PBEsol run on wurtzite cadmium(II) selenide (P63mc) finished: modulus of elasticity in shear (isotropic) = 15.0 GPa, isotropic Young's modulus = 40.9 GPa, isotropic transverse contraction ratio = 0.368, C11 = 72.8 GPa, C12 = 44.3 GPa, C13 = 37.4 GPa; vs experiment: shear modulus = 15.3 GPa, Young's modulus = 50 GPa, Poisson's ratio = 0.37, C11 = 74.1 GPa, C12 = 46.1 GPa (wurtzite), C13 = 39.3 GPa (hexagonal, single crystal, constant electric field)
PBE0 run on Ni3V2O8 (Cmce) finished: modulus of elasticity in shear (isotropic) = 71.3 GPa, isotropic Young's modulus = 183 GPa, isotropic transverse contraction ratio = 0.284, C11 = 224 GPa, C12 = 91.5 GPa, C13 = 91.5 GPa
r²SCAN run on sinoite (disilicon dinitride oxide) finished: modulus of elasticity in shear (isotropic) = 103 GPa, isotropic Young's modulus = 246 GPa, isotropic transverse contraction ratio = 0.197, C12 = 77.6 GPa, C13 = 50.4 GPa, C33 = 341 GPa; vs experiment: shear modulus = 100 GPa (ceramic, 99.6% dense), Young's modulus = 220 GPa (ceramic, hot-pressed), Poisson's ratio = 0.2 (ceramic, hot-pressed)
PBEsol run on zinc-blende ZnSe (F-43m) finished: modulus of elasticity in shear (isotropic) = 28.8 GPa, isotropic Young's modulus = 75.4 GPa, isotropic transverse contraction ratio = 0.307, C11 = 88.9 GPa, C12 = 53.1 GPa, C13 = 53.1 GPa; vs experiment: shear modulus = 29.1 GPa, Young's modulus = 70 GPa (CVD material), Poisson's ratio = 0.28 (polycrystal, CVD), C11 = 80 GPa (300 K), C12 = 48.8 GPa (cubic ZnS structure)
r2SCAN0 run on rock-salt CaTe (Fm-3m) finished: modulus of elasticity in shear (isotropic) = 27.1 GPa, isotropic Young's modulus = 66.5 GPa, isotropic transverse contraction ratio = 0.226, C11 = 91.4 GPa, C12 = 15.1 GPa, C13 = 15.1 GPa
AM05 run on normal spinel magnesium aluminium oxide finished: modulus of elasticity in shear (isotropic) = 98.7 GPa, isotropic Young's modulus = 252 GPa, isotropic transverse contraction ratio = 0.276, C11 = 263 GPa, C12 = 150 GPa, C13 = 150 GPa; vs experiment: shear modulus = 108 GPa (spinel, single crystal, 298 K, Hill average from single-crystal elastic constants), Young's modulus = 238 GPa (ceramic), Poisson's ratio = 0.26 (spinel, ceramic, Raytran spinel), C11 = 292.2 GPa (spinel, single crystal), C12 = 153 GPa (cubic, single crystal)
optB88-vdW run on beta-lithium metagallate finished: modulus of elasticity in shear (isotropic) = 47.6 GPa, isotropic Young's modulus = 122 GPa, isotropic transverse contraction ratio = 0.277, C11 = 171 GPa, C12 = 69.7 GPa, C13 = 52.8 GPa
r2SCANh run on rocksalt rubidium chloride (Fm-3m) finished: modulus of elasticity in shear (isotropic) = 8.39 GPa, isotropic Young's modulus = 21.6 GPa, isotropic transverse contraction ratio = 0.285, C11 = 40.2 GPa, C12 = 5.0 GPa, C13 = 5.0 GPa; vs experiment: shear modulus = 7.8 GPa, Young's modulus = 19.73 GPa (NaCl structure, polycrystal, 298 K, Voigt-Reuss-Hill average of single-crystal constants, from single-crystal elastic constants), Poisson's ratio = 0.296 (rock salt, 300 K, Hill average of single-crystal elastic constants, resonance), C11 = 36.24 GPa (cubic, single crystal, 300 K), C12 = 6.12 GPa (cubic, single crystal, 300 K)